cubic SrTiO3: calculated and measured properties

### C44
| source | value | notes |
|---|---|---|
| vdW-DF-cx | 116 GPa | calculated |
| PBE | 109.5 GPa | calculated |
| r2SCAN | 122 GPa | calculated |
| PBEsol | 114 GPa | calculated |
| PBE+U | 111.7 GPa | calculated |
| HSEsol | 130 GPa | calculated |
| BEEF-vdW | 111 GPa | calculated |
| PBEsol+U | 114.1 GPa | calculated |
| PBE0 | 127 GPa | calculated |
| LDA | 118.4 GPa | calculated |
| vdW-DF3-opt2 | 115 GPa | calculated |
| optB88-vdW | 113.7 GPa | calculated |
| AM05 | 114 GPa | calculated |
| HSE06 | 126 GPa | calculated |
| expt. | 123.6 GPa | cubic, single crystal |

### Longitudinal speed of sound
| source | value | notes |
|---|---|---|
| LDA | 8.336 km/s | calculated |
| SevenNet-l3i5 (machine-learned potential) | 7.751 km/s | calculated |
| SevenNet-0 (machine-learned potential) | 7.756 km/s | calculated |
| optB88-vdW | 8.096 km/s | calculated |
| LDA+U | 8.342 km/s | calculated |
| WC | 8.152 km/s | calculated |
| HSE06 | 8.352 km/s | calculated |
| PW91 | 7.972 km/s | calculated |
| r2SCAN | 8.307 km/s | calculated |
| LAK | 8.12 km/s | calculated |
| PBE | 7.95 km/s | calculated |
| rigid-ion Morse (force field) | 7.676 km/s | calculated |
| PBEsol | 8.145 km/s | calculated |
| PET-OMAD-S (machine-learned potential) | 7.907 km/s | calculated |
| expt. | 8.03 km/s | perovskite structure, polycrystal |
| expt. | 8.029 km/s | perovskite, cubic, 298 K, Hill average of single-crystal constants, ultrasonic pulse |

### Electron mass
| source | value | notes |
|---|---|---|
| mBJ | 0.752 m_e | calculated |
| PBE | 0.577 m_e | calculated |
| r2SCAN | 0.604 m_e | calculated |
| WC | 0.543 m_e | calculated |
| optB88-vdW | 0.57 m_e | calculated |
| GLLB-SC | 0.744 m_e | calculated |
| PBEsol+U | 0.599 m_e | calculated |
| LDA | 0.52 m_e | calculated |
| vdW-DF | 0.612 m_e | calculated |
| HSE06 | 0.566 m_e | calculated |
| rev-vdW-DF2 | 0.554 m_e | calculated |
| TASK | 0.644 m_e | calculated |
| PBEsol | 0.54 m_e | calculated |
| r²SCAN+rVV10 | 0.594 m_e | calculated |
| expt. | 1.5 mₑ | a cyclotron mass, at a low temperature, by quantum oscillations, on electron-doped single crystals |
| expt. | 1.3 m_e | density-of-states, degenerate n-type, Schottky barrier tunnelling |
| expt. | 1.8 mₑ | roughly, a density-of-states mass, at light doping, below 9 K, from the electronic specific heat, on Nb-doped single crystals |

### C12
| source | value | notes |
|---|---|---|
| r²SCAN0 | 118 GPa | calculated |
| revPBE | 93.9 GPa | calculated |
| PBEsol+U | 94.03 GPa | calculated |
| PBEsol | 103.7 GPa | calculated |
| r²SCANh | 112 GPa | calculated |
| revTPSS | 96.65 GPa | calculated |
| MACE-MPA-0+D3(BJ) (machine-learned potential) | 103.6 GPa | calculated |
| PBE+U | 91.57 GPa | calculated |
| PBE0 | 113 GPa | calculated |
| r²SCAN+D3 | 109 GPa | calculated |
| r2SCAN | 107.8 GPa | calculated |
| PBE | 97.95 GPa | calculated |
| LDA | 110.9 GPa | calculated |
| optB86b-vdW | 102 GPa | calculated |
| expt. | 102.5 GPa | cubic perovskite, single crystal, 295 K |
| expt. | 100.64 GPa | cubic, single crystal, 298 K |
| expt. | 103 GPa | cubic perovskite, 298 K |
| expt. | 102 GPa | cubic perovskite, single crystal, 300 K, resonant ultrasound spectroscopy |

### Formation energy
| source | value | notes |
|---|---|---|
| PBE0 | -3.3 eV/atom | calculated |
| MS2 | -3.282 eV/atom | calculated |
| SCAN | -3.531 eV/atom | calculated |
| LDA | -3.601 eV/atom | calculated |
| PBE | -3.138 eV/atom | calculated |
| BLYP | -3.261 eV/atom | calculated |
| PBEsol | -3.261 eV/atom | calculated |
| r²SCANh | -3.48 eV/atom | calculated |
| RPBE | -2.941 eV/atom | calculated |
| r2SCAN | -3.453 eV/atom | calculated |
| HSE06 | -3.275 eV/atom | calculated |
| PET-OMat (a learned potential that was trained on PBE), at its own relaxed structure and not DFT's | -3.132 eV/atom | calculated |
| BEEF-vdW | -3.185 eV/atom | calculated |
| LAK | -3.454 eV/atom | calculated |
| expt. | -400.9 kcal/mol, or -3.477 eV/atom | formation enthalpy, 298 K |
| expt. | -1672.4 kJ/mol, or -3.4666 eV/atom | formation enthalpy, 298 K |

### C11
| source | value | notes |
|---|---|---|
| PET-OMAD-S+D3(BJ) (machine-learned potential) | 355.8 GPa | calculated |
| HSE06 | 356 GPa | calculated |
| BLYP | 290 GPa | calculated |
| optB88-vdW | 333 GPa | calculated |
| AM05 | 340 GPa | calculated |
| r2SCAN | 352.3 GPa | calculated |
| PBE+D3 | 335 GPa | calculated |
| PBE | 313 GPa | calculated |
| PET-OMat-S (machine-learned potential) | 311.6 GPa | calculated |
| r²SCANh | 364 GPa | calculated |
| PBEsol | 349.8 GPa | calculated |
| B3LYP | 330 GPa | calculated |
| LDA | 382.1 GPa | calculated |
| PBE0 | 358 GPa | calculated |
| expt. | 318.1 GPa | cubic, single crystal |
| expt. | 315.6 GPa | single crystal, 300 K |
| expt. | 318 GPa | single crystal |